Calculated properties

| crystal | symmetry | lab value | functional | result |
|---|---|---|---|---|
| ReB₄ | No. 194 | - | DFT-PBE | volume 8.1 Å³ per atom |
| LaCo2As2 | P4/nmm | LaCo2As2 (I4/mmm): saturation moment per atom 0.2 μB (single crystal, 2 K, magnetization against field) | DFT-PBE | largest atomic moment 0.80 μB; magnetisation 0.10 T; size of the spin polarisation at Fermi level 0.0 %; lead of parallel spins over the best other order 2 meV per magnetic atom |